Computed values

Task: estimate the DFT-LDA result for AlB2-type HoB2.
Answer: mean atomic volume 11.3 Å^3/atom
When HoB2 (P6/mmm) is measured, the volume is 11.85 Å³/atom (diffraction).

Task: estimate the DFT (PBEsol) result for claudetite (As2O3).
Answer: formation enthalpy -1.23 eV atom⁻¹
In experiments on it, the formation enthalpy is -654.8 kJ/mol (claudetite (monoclinic)).

Q: What does PBE+D3 give for ScF3 (Pm-3m)?
A: The mean atomic volume is 16.6 Å^3/atom.
When it is measured, the volume is 16.15 Å³/atom (300 K, diffraction).

Task: estimate the MS2 result for Bi12TiO20 (I23).
Answer: mean atomic volume 15.9 Å^3/atom
When it is measured, the volume is 16.09 Å³/atom (293 K, diffraction).

Q: What does optB86b-vdW give for defect chalcopyrite CdIn2Te4?
A: The formation enthalpy is -0.32 eV atom⁻¹.

Q: What does revTPSS give for LaV2Al20 (Fd-3m)?
A: The mean atomic volume is 16.5 Å^3/atom.
Experiment gives it a volume of 16.99 Å³/atom (293 K, diffraction).

Task: estimate the DFT (PBE) result for perovskite YTiO3.
Answer: formation enthalpy -3.20 eV atom⁻¹

Task: estimate the B3LYP result for Pb2(VO)3(SeO3)5 (Pnma) (on the r2SCAN+U structure).
Answer: computed lowest direct bandgap 4.03 eV

Task: estimate the DFT (PBEsol) result for pyrite-type RuS2 (Pa-3).
Answer: formation enthalpy -0.71 eV atom⁻¹
In experiments on it, the formation enthalpy is -47 kcal/mol (298 K).

Q: What does DFT (PBEsol) give for BaCuTeF (P4/nmm)?
A: The formation enthalpy is -1.94 eV atom⁻¹.

Task: estimate the PBE+D3 result for orthorhombic Cs2SO4.
Answer: mean atomic volume 20.5 Å^3/atom
As measured, it has a volume of 20.00 Å³/atom (diffraction).

Q: What does r2SCAN, Reuss's bound at 300 K give for Ta4AlC3 MAX phase?
A: The compression modulus is 242 GPa.
In experiments on it, the bulk modulus is 260 GPa.

Q: What does DFT (PBE) give for zinc-blende ZnS (F-43m)?
A: The highest vibrational frequency at Γ including longitudinal-transverse optical splitting is 327 cm^-1 and the LO phonon frequency at Γ is 327 cm^-1.
When ZnS (F-43m) is measured, the zone-centre LO phonon is 350.5 cm⁻¹ (zincblende).

Task: estimate the DFT (PBEsol) result for fluorite UO2.
Answer: C33 398 GPa, C44 78.9 GPa and C66 78.9 GPa
Experimentally, UO2 (Fm-3m) has a C44 of 64.1 GPa (cubic, single crystal, 298 K).

Q: What does SCAN give for Nb2AlC MAX phase?
A: The C33 is 307 GPa, the C44 is 146 GPa and the C66 is 112 GPa.

Q: What does B3LYP give for fluorite-type CoSi2 (Fm-3m)?
A: The Debye characteristic temperature is 498 K.
Measurements on it find a Debye temperature of 520 K (calorimetric, low-temperature specific heat).

Task: estimate the GLLB-SC result for Ba2V2Te2O11 (P21/m) (on the r2SCAN structure).
Answer: computed lowest direct bandgap 4.73 eV

Task: estimate the HSE06+D3 result for L21 Ni2ZrAl.
Answer: spin magnetic moment of Ni 0.38 μB

Q: What does PBE+D3 give for LuNi2B2C (I4/mmm)?
A: The unit-cell parameter a is 3.438 Å and the lattice parameter c is 10.473 Å.
Experiment gives it a = 3.464, c = 10.631 Å (diffraction).

Q: What does r2SCAN meta-GGA give for farringtonite Mg3(PO4)2 (P21/c)?
A: The unit-cell parameter a is 5.078 Å, the unit-cell edge length b is 8.190 Å and the lattice parameter c is 8.833 Å.
When Mg3(PO4)2 (P21/c) is measured, a = 7.604, b = 8.239, c = 5.079 Å (farringtonite, Mg3(PO4)2-I, 298 K, P21/n setting, powder XRD, on the paper's own axes).

Q: What does revTPSS give for ceria (CeO2) (Fm-3m)?
A: The shear modulus of a randomly oriented polycrystal is 78.0 GPa, the Young's modulus of a randomly oriented polycrystal is 205 GPa, the isotropic transverse contraction ratio is 0.315, the C11 is 347 GPa, the C12 is 104 GPa and the C13 is 104 GPa.
Experimentally, it has a shear modulus of 82.7 GPa (cubic fluorite, ceramic, ultrasonic shear sound speed and XRD density), a Young's modulus of 249 GPa (fluorite, polycrystal, 298 K), a Poisson's ratio of 0.311 (cubic), a C11 of 403 GPa (Brillouin scattering) and a C12 of 105 GPa (fluorite, single crystal, 298 K).

Task: estimate the revTPSS result for wurtzite CuH.
Answer: compression modulus 124 GPa
In the lab, it shows a bulk modulus of 72.5 GPa (298 K, DAC XRD compression).

Task: estimate the vdW-DF-cx result for kagome-staircase Ni3V2O8 (remark: in its own antiferromagnetic order).
Answer: net magnetic moment μ 0.00 μ_B/atom

Task: estimate the DFT-LDA result for TiBr2 (P-3m1).
Answer: computed VBM–CBM gap 0.00 eV

Q: What does r2SCAN+rVV10, with HSE06's ε∞ give for TmFeO3 (Pnma)?
A: The low-frequency dielectric constant is 27.0.

Task: estimate the vdW-DF-cx result for Tl2O (R-3m).
Answer: mean atomic volume 22.5 Å^3/atom
When it is measured, the volume is 22.51 Å³/atom (diffraction).

Task: estimate the BLYP result for ZrSiO4 (I41/amd).
Answer: compression modulus 194 GPa
Experiment gives it a bulk modulus of 227.98 GPa (zircon, single crystal, 298 K, adiabatic, Hill average from single-crystal elastic constants, ultrasonic pulse).

Task: estimate the PBE0 result for Ca3ZrSi2O9 (P21/c).
Answer: formation enthalpy -3.27 eV atom⁻¹

Task: estimate the r2SCAN meta-GGA result for calcite-type FeBO3 (R-3c).
Answer: unit-cell parameter a 4.626 Å
Experimentally, FeBO3 (R-3c) has a = 4.626, c = 14.493 Å (rhombohedral calcite structure, single crystal).

Q: What does r2SCAN+D4 give for AgIO3 (Pca21)?
A: The computed VBM–CBM gap is 2.73 eV.
In the lab, it shows a band gap of 3.4 eV (approximate value).

Task: estimate the revPBE+D3 result for FeB-type MnB.
Answer: spin magnetic moment of Mn 1.76 μB

Task: estimate the r2SCAN+rVV10 result for SiS2-type BeBr2.
Answer: computed lowest direct bandgap 6.00 eV